HISS+SOC run on Ba₂SbZnN (P4/mmm) (remark: doubtful) finished: density of states within about 0.2 eV of the Fermi level = 0.520 states/eV per atom
HSE06 run on Cd₅ZnSeS₃Te₂ (Cm) finished: highest zone-centre vibration of the computed cell = 288.4 cm⁻¹, energy of mixing from Cd5ZnSe4Te2 and Cd5ZnS4Te2 in the Cm structure = -0.647 meV/atom
HISS run on SrRu₂SiGe (I4mm) finished: volume = 18.6 Å³ per atom
HISS+SOC run on Rb₂ZrCl₆ (R3̄) finished: theoretical smallest direct gap = 5.600 eV
HSE06 run on Zr₃RhCu₂Al₃ (P6̄2m) finished: volume = 16.8 Å³ per atom
DD-RSH-CAM run on SnAs₂O₆F₂ (P3̄m1) finished: theoretical smallest direct gap = 7.098 eV
PBEsol run on CdZn₃Te₄ (Pmm2) finished: volume = 29.4 Å³ per atom
LAK run on VNb₂CN₂ (Amm2) finished: density of states within about 0.2 eV of the Fermi level = 0.497 states/eV per atom
MACE-MPA-0 (machine-learned potential) run on Zr₆Sn₂O (P3̄m1) finished: elastic constant C44 = 48.83 GPa, Poisson's ratio (Hill average) = 0.338, longitudinal speed of sound in a polycrystal = 5.016 km/s, transverse speed of sound in a polycrystal = 2.483 km/s, elastic Debye temperature = 305.6 K
r2SCAN run on MgSiPSb (Cc) finished: mean electron mass = 0.34 electron masses
rSCAN run on A15 Zr₃Au (remark: doubtful: it includes the strain energy of another functional's geometry) finished: energy of formation = -0.38 eV per atom
HSE06 run on SbAlB₂P₄ (Pm), on the lattice of GaAlB2P4 finished: density of states within about 0.2 eV of the Fermi level = 0.229 states/eV per atom
PET-OMat-S (machine-learned potential) run on Ca₂MgVO₄ (Cmmm) (remark: not the ground state) finished: volume = 12.3 Å³ per atom
r2SCAN run on KRb₃Ag₄Se₄ (I4mm) finished: hole mass (harmonic mean over directions) = 0.869 m_e, highest zone-centre vibration of the computed cell = 141.5 cm⁻¹, energy of mixing from KAgSe and RbAgSe in the P4/nmm structure = 1.770 meV/atom
r2SCAN run on ZrAu₂In (Pmmm) finished: density of states within about 0.2 eV of the Fermi level = 0.546 states/eV per atom, Drude plasma energy (mean over directions) = 6.016 eV, resistivity times mean free path, ρλ (mean over directions) = 10.29 10⁻¹⁶ Ω m²
GW (G0W0@PBEsol) run on rock-salt ZrN (Fm-3m), -2.4% biaxial strain in the (111) plane finished: theoretical band gap = 0.00 eV [experimental value: unstrained ZrN (NaCl type, Fm-3m): band gap 0 eV (a metal, no gap)]
r2SCAN run on Cs₂SeI₄ (I4/mmm), +1.2% biaxial strain in the (001) plane finished: volume = 53.6 Å³ per atom
r2SCAN run on CuPO₄ (I4̄), on the lattice of CuAsO4 finished: mean distance to the nearest neighbour = 1.596 Å, mean distance from the P site to its 4 nearest neighbours = 1.543 Å
r2SCAN run on Cd2Cu (P4/mmm) finished: volume = 17.5 Å³ per atom
MACE-MPA-0 (machine-learned potential) run on PbAl₂O₄ (P6₃22) (remark: without LO-TO splitting) finished: top optical phonon = 941 cm⁻¹
PBEsol run on Sr₂Sc₃InO₈ (Cm) finished: mean electron mass = 0.99 electron masses
HSE06 run on Ta₂Ni (Fmmm) finished: volume = 15.4 Å³ per atom [experimental value: Ta2Ni (I4/mcm): volume 15.69 Å³/atom (diffraction)]
HSE06 run on Cu2Ga2TeS3 (C2) finished: energy of formation = -0.62 eV per atom
HSE06 run on Ti₃Au (P4/mmm), +2% biaxial strain in the (001) plane finished: lowest optical phonon at the zone centre (negative if imaginary) = 95.95 cm⁻¹
MACE-MPA-0 (machine-learned potential) run on CsK₂OI (P4/mmm) finished: energy of formation = -1.31 eV per atom
r²SCAN+rVV10 run on IrNi (P4/mmm) finished: density of states within about 0.2 eV of the Fermi level = 1.061 states/eV per atom, mean Fermi velocity = 4.072 10⁵ m/s, Drude plasma energy (mean over directions) = 7.440 eV, Drude plasma energy (in the basal plane) = 7.616 eV, Drude plasma energy (along c) = 7.076 eV, resistivity times mean free path, ρλ (mean over directions) = 4.936 10⁻¹⁶ Ω m²
PBEsol run on hcp Ru (P6₃/mmc), +3% uniaxial strain along [11-20], other dimensions held finished: lowest optical phonon at the zone centre (negative if imaginary) = 191.9 cm⁻¹
PBEsol+D3(BJ) run on Al₂Ga₂SnSb₂Te (C2) finished: volume = 28.4 Å³ per atom
AK13 run on Cs₂AlGaF₈ (I4/mmm) finished: mean electron mass = 0.99 electron masses
r²SCAN+D3(BJ)-ATM run on HfCuGa2 (P4/mmm) finished: energy of formation = -0.41 eV per atom
PBEsol run on GeNb₂GaSb₂ (P4̄m2) finished: energy of formation = -0.41 eV per atom
r2SCAN run on LaRhAs (I4₁md), -2.25% biaxial strain in the (001) plane finished: lowest optical phonon at the zone centre (negative if imaginary) = 70.67 cm⁻¹